{"formula": "CuUO4", "sg": "P21/c", "xc": "r2SCAN meta-GGA", "shear modulus [GPa]": 46, "Young's modulus [GPa]": 123}
{"formula": "PmAuSb", "sg": "P63/mmc", "xc": "r2SCAN meta-GGA", "remark": "4f moments left out", "net magnetic moment [μB/atom]": 0.00}
{"formula": "Sr4NiRe2O12", "sg": "R-3m", "xc": "r2SCAN+U", "density [g/cm³]": 6.85, "energy above competing phases [meV/atom]": -5}
{"formula": "Cs2RbBiF6", "sg": "Fm-3m", "xc": "r2SCAN meta-GGA", "density [g/cm³]": 4.74, "energy above competing phases [meV/atom]": 19, "cohesive energy [eV/atom]": 3.79}
{"formula": "SrSiF6", "sg": "P42/mcm", "xc": "r2SCAN meta-GGA", "calculated band gap [eV]": 8.35}
{"formula": "Ca3CdSn2", "sg": "P-3m1", "xc": "phonons alone in PBEsol, at 300 K", "mean free path of electrons at 300 K [nm]": 6.2}
{"formula": "Ni2SnSeS3", "sg": "Amm2", "xc": "r2SCAN meta-GGA", "volume [Å³/atom]": 18.3}
{"formula": "Cs3Au3Sb2", "sg": "R-3m", "xc": "r2SCAN+rVV10", "density [g/cm³]": 7.13, "energy above competing phases [meV/atom]": -38, "cohesive energy [eV/atom]": 2.97}
{"formula": "cubic spinel ZnIn2S4", "xc": "r2SCAN meta-GGA", "volume [Å³/atom]": 21.5, "lab value": "volume = 21.21 Å³/atom (diffraction)"}
{"formula": "CsHBr2", "sg": "I4/mcm", "xc": "r2SCAN+rVV10", "density [g/cm³]": 3.66, "energy above competing phases [meV/atom]": -5, "cohesive energy [eV/atom]": 2.71}
{"formula": "Sr3Bi2Fe2O9", "sg": "Imm2", "xc": "r2SCAN meta-GGA", "largest atomic moment [μB]": 3.50, "magnetisation [T]": 0.00, "size of the spin polarisation at Fermi level [%]": 0.0, "lead of parallel spins over the best other order [meV per magnetic atom]": -232}
{"formula": "NbS4", "sg": "Ibam", "xc": "HSEsol", "volume [Å³/atom]": 24.4}
{"formula": "Dy3RuAl3Si2", "sg": "P-62m", "xc": "DFT (PBE)", "remark": "4f moments left out", "net magnetic moment [μB/atom]": 0.00}
{"formula": "Rb34Sr7S24", "sg": "P1", "xc": "r2SCAN meta-GGA", "density [g/cm³]": 2.94, "cohesive energy [eV/atom]": 3.12}
{"formula": "Rb2BaCrI6", "sg": "P21/c", "xc": "r2SCAN+rVV10", "volume [Å³/atom]": 43.0}
{"formula": "SrNiOsO6", "sg": "P312", "xc": "r2SCAN+U", "remark": "the magnetic order is undecided", "net magnetic moment [μB/atom]": 0.22}
{"formula": "Li2MnSiO4", "sg": "Cmc21", "xc": "r2SCAN+U", "formation energy [eV/atom]": -2.61}
{"formula": "CaFe11O16", "sg": "P1", "xc": "r2SCAN+U", "net magnetic moment [μB/atom]": 0.79}
{"formula": "BaRh3Pb2", "sg": "Pmmn", "xc": "r2SCAN meta-GGA", "density [g/cm³]": 10.69, "energy above competing phases [meV/atom]": 28, "cohesive energy [eV/atom]": 4.32, "states at Fermi level [per eV per atom]": 0.47}
{"formula": "SrMnSb2", "sg": "Pnma", "xc": "r2SCAN meta-GGA", "net magnetic moment [μB/atom]": 0.00}
{"formula": "KBaBi", "sg": "F-43m", "xc": "r2SCAN+rVV10", "net magnetic moment [μB/atom]": 0.00}
{"formula": "Sc2CF2", "sg": "P63mc", "xc": "r2SCAN+rVV10", "shear modulus [GPa]": 56, "Young's modulus [GPa]": 134}
{"formula": "Cr2ZrTe4", "sg": "C2/m", "xc": "DFT (PBE)", "density [g/cm³]": 6.37, "energy above competing phases [meV/atom]": 77, "cohesive energy [eV/atom]": 3.84, "states at Fermi level [per eV per atom]": 0.51}
{"formula": "LiMnSbSe4", "sg": "I-4", "xc": "r2SCAN meta-GGA", "volume [Å³/atom]": 26.9}
{"formula": "Ni2Co3O8", "sg": "R-3m", "xc": "r2SCAN+U", "density [g/cm³]": 5.19, "energy above competing phases [meV/atom]": 101}
{"formula": "Rb3TbI6", "sg": "C2", "xc": "HSE06 hybrid DFT", "remark": "4f levels left out", "calculated band gap [eV]": 4.63}
{"formula": "BeF2", "sg": "I-43m", "xc": "r2SCAN meta-GGA", "remark": "without LO-TO splitting", "highest zone-center phonon frequency [cm-1]": 916}
{"formula": "LiZr2Tc", "sg": "P4/mmm", "xc": "r2SCAN meta-GGA", "net magnetic moment [μB/atom]": 0.17}
{"formula": "PdSCl", "sg": "C2/m", "xc": "r2SCAN+rVV10", "volume [Å³/atom]": 21.1}
{"formula": "EuBi3O4Cl3", "sg": "I4mm", "xc": "r2SCAN+rVV10", "density [g/cm³]": 7.71, "energy above competing phases [meV/atom]": 6, "cohesive energy [eV/atom]": 4.18, "states at Fermi level [per eV per atom]": 0.39}
{"formula": "CsOsO3F3", "sg": "R3", "xc": "r2SCAN+rVV10, harmonic", "lowest optical phonon at Γ (negative if imaginary) by r2SCAN [cm⁻¹]": 75, "highest phonon at Γ without the LO shift by r2SCAN [cm⁻¹]": 989, "lowest phonon among the waves that double the cell (negative if imaginary) by r2SCAN [cm⁻¹]": 16, "most imaginary phonon (negative, or 0 if there is none) by r2SCAN [cm⁻¹]": 0, "mean phonon frequency by r2SCAN [cm⁻¹]": 330, "ratio of the lowest phonon gap's upper edge to its lower (1 if there is no gap) by r2SCAN": 1.74}
{"formula": "Cs3Ti4F16", "sg": "C2/m", "xc": "r2SCAN meta-GGA", "density [g/cm³]": 3.45, "cohesive energy [eV/atom]": 5.05, "states at Fermi level [per eV per atom]": 0.228}